DFT results

- MgAl2SeS2Te (P1): LDA electron effective mass m* 0.29 m₀
- intermetallic BaAg2InSn (I-4m2): SCAN+rVV10 near-Fermi-level density of states (DOS, window half-width ≈ 0.2 eV) 0.477 states/eV per atom
- W (Pm-3n): MACE-MPA-0 (machine-learned potential) volume per atom 16.2 Å³ per atom [measured: volume 16.42 Å³/atom (diffraction)]
- ZnZrO3 (Pnma): M11 calculated Eg (direct) 11.02 eV
- magnesium copper silver antimonide Mg2CuAgSb2 (P-4m2): LDA near-Fermi-level density of states (DOS, window half-width ≈ 0.4 eV) 0.132 states/eV per atom, energy relative to the composition-weighted average of MgAgSb and MgCuSb in their F-43m forms 5.233 meV/atom
- calcium scandium selenide CaScSe2 (R-3m): r2SCAN volume per atom 22.8 Å³ per atom
- Sn2As2STe4 (P-3m1): rVV10 volume per atom 29.5 Å³ per atom
- PNO (I212121): revM11 calculated Eg (direct) 12.77 eV